DFT results

Formula	Symmetry	System	Functional	Remark	Result	experimental value
HfSiO4	P-421m	-	PBE0	-	calculated smallest direct gap 5.605 eV	-
Ba2HfZrN4	P4mm	-	GGA-PBE	-	hole mass (harmonic mean over directions) 0.454 m_e	-
KYHf2S6	Amm2	-	SCAN	doubtful: it includes the strain energy of another functional's geometry	formation energy -1.75 eV/atom	-
cubic cesium hexachlorogermanate	Fm-3m, No. 225	-	GGA-PBE	without LO-TO splitting	highest zone-center phonon 284 cm-1	-
monoclinic Ti<sub>2</sub>V<sub>2</sub>CN	Pm, No. 6	-	GGA-PBE	-	formation energy -0.88 eV/atom	-
hexagonal germanium dioxide	P6<sub>4</sub>22, No. 181	-	HSE06@PBE	-	calculated band gap 5.13 eV	GeO2 (rutile, P42/mnm): band gap = 4.68 eV (10 K, optical absorption)
NiCdTi2O6	R3	-	GGA-PBEsol	-	magnetic moment 0.20 μB/atom	-
orthorhombic SnSiO<sub>4</sub>	Pmmm, No. 47	-	PBE+D3(BJ)	-	calculated smallest direct gap 1.254 eV	-
orthorhombic AlB<sub>3</sub>N<sub>3</sub>P	Pmm2, No. 25	-	PBE+D2	-	density of states within about 0.2 eV of the Fermi level 0.218 states/eV per atom	-
WMo3S8	Cm	+2% uniaxial strain along [010]	GW (G0W0@PBE)	-	calculated band gap 1.28 eV	-
MgO	P63/mmc	-	HSE06@PBE	-	calculated band gap 3.96 eV	MgO (Fm-3m): band gap = 7.8 eV
In2TeSe	-	sheet, +1.5% biaxial strain in its plane	r²SCAN	-	energy relative to the unstrained cell 3.408 meV/atom; mean in-plane stress, positive in tension 0.926 N/m	-
rhombohedral Fe<sub>3</sub>RuC<sub>4</sub>	R3, No. 146	-	TPSS	doubtful: it includes the strain energy of another functional's geometry	formation energy 0.55 eV/atom	-
trigonal GeSi<sub>3</sub>C<sub>3</sub>Sn	P3m1, No. 156	external pressure of 6 GPa	r²SCAN+rVV10	-	volume 13.2 Å³/atom	-
monoclinic InSc<sub>2</sub>YN<sub>4</sub>	P2/m, No. 10	under uniaxial strain of +1% in the [001] direction, other dimensions fixed	r²SCAN	-	electron effective mass 0.33 m_e	-
trigonal zirconium ditelluride	P-3m1, No. 164	-	LDA	-	lowest optical phonon at the zone centre (negative if imaginary) 103.8 cm⁻¹	-